First-principles data

MS2 predicts that witherite (BaCO3) in Pnma has an a-axis length of 6.433 Å, a lattice constant b of 5.316 Å and a cell parameter along the c axis of 8.936 Å. Measurements on it find a = 6.434, b = 5.315, c = 8.904 Å (diffraction, on the paper's own axes). HSEsol gives zinc-blende cuprous chloride in F-43m a frequency of the highest optical mode at Γ with LO–TO splitting of 210 1/cm and a LO(Γ) frequency of 210 1/cm. Experimentally, it has a zone-centre LO phonon of 216 cm⁻¹.